r²SCAN+rVV10 predicts that orthorhombic Ca₃In₂As₄ in #58 (at T = 300 K) has a median heat-carrier speed in the least thermally conductive direction of 1.6 km/s and a median phonon lifetime (heat-carrying modes, minimum-κ direction) of 9.7 ps.

r²SCAN+rVV10 gives monoclinic NbOBr₂ in #5 (at T = 300 K) a median v_g (heat carriers, highest-κ direction) of 4.8 km/s and a median relaxation time of heat-carrying phonons along the highest-κ direction of 3.9 ps.

r²SCAN+rVV10 gives tetragonal CsKCa₂Sb₂ in #99 (remark: without LO-TO splitting) a top zone-centre optical mode of 203 cm^-1.

r²SCAN gives tetragonal ScZr₃Sb₂ in #107 an E_form of -0.79 eV per atom.

r²SCAN+rVV10 and r²SCAN gives AlSbSe3 in Cmc21 an α_e of 1.81, a stabilisation energy of the electron polaron of 41 meV, a polaron effective mass m*_p (electron) of 1.5 m₀, a hole Fröhlich parameter α_h of 1.69, a hole polaron binding energy of 37 meV and a polaron effective mass m_p* (holes) of 1.3 m₀.

r²SCAN+U gives monoclinic Ba₂Ni(PO₄)₂ in #14 an atomic volume of 14.6 Å^3/atom. Measurements on it find a volume of 14.42 Å³/atom (diffraction).

r²SCAN predicts that tetragonal Ba₂CuO₂F₂ in #139 has a square root of the per-axis mean-square displacement (MSD) of Ba at 0 K of 0.035 angstrom, a square root of the per-axis mean-square displacement (MSD) of Cu at 0 K of 0.039 angstrom, a square root of the per-axis mean-square displacement (MSD) of O at 0 K of 0.060 angstrom and a square root of the per-axis mean-square displacement (MSD) of F at 0 K of 0.074 angstrom.

r²SCAN+rVV10 gives monoclinic C₃H₉AlCl₃P in #11 a mean Al on-site force constant of 264 N/m, a mean C on-site force constant of 755 N/m, a mean P on-site force constant of 520 N/m, a mean H on-site force constant of 221 N/m and a mean Cl on-site force constant of 88 N/m.

r²SCAN gives monoclinic Cs₃VO(CO₃)(O₂)₂ in #8 (remark: signs depend on the cell's orientation) an ionic Pockels tensor component r51^ion of -2.53 pm/V, an ionic Pockels tensor component r13^ion of -1.61 pm/V, an ionic Pockels tensor component r33^ion of -1.75 pm/V, an ionic Pockels tensor component r31^ion of -0.89 pm/V, an ionic Pockels tensor component r62^ion of 0.78 pm/V and an ionic Pockels tensor component r11^ion of -0.66 pm/V.

r²SCAN+U predicts that Ni₂SiO₄ olivine has a relative change in cell parameter a (%) for a relative volume change of 1% of 0.42, a Δb/b (%) per 1% ΔV/V of 0.36 and a percent expansion of the c axis for 1% volume expansion of 0.22.

HSE06 + spin-orbit coupling predicts that holes in monoclinic VSbO₅ in #15 has a Seebeck coefficient S at T = 900 K and doping concentration 1e+18 cm⁻³ of 814 μV/K, a Seebeck coefficient S at T = 900 K and doping concentration 1e+19 cm⁻³ of 616 μV/K, a Seebeck coefficient S at T = 900 K and doping concentration 1e+20 cm⁻³ of 417 μV/K and a Seebeck coefficient S at T = 900 K and doping concentration 1e+21 cm⁻³ of 217 μV/K.

r²SCAN + spin-orbit coupling predicts that orthorhombic AgTiF₅ in #71 has an electrical conductivity per relaxation time σ/τ of the undoped material at 900 K of 0.00024 ×10¹⁸ per Ω m s.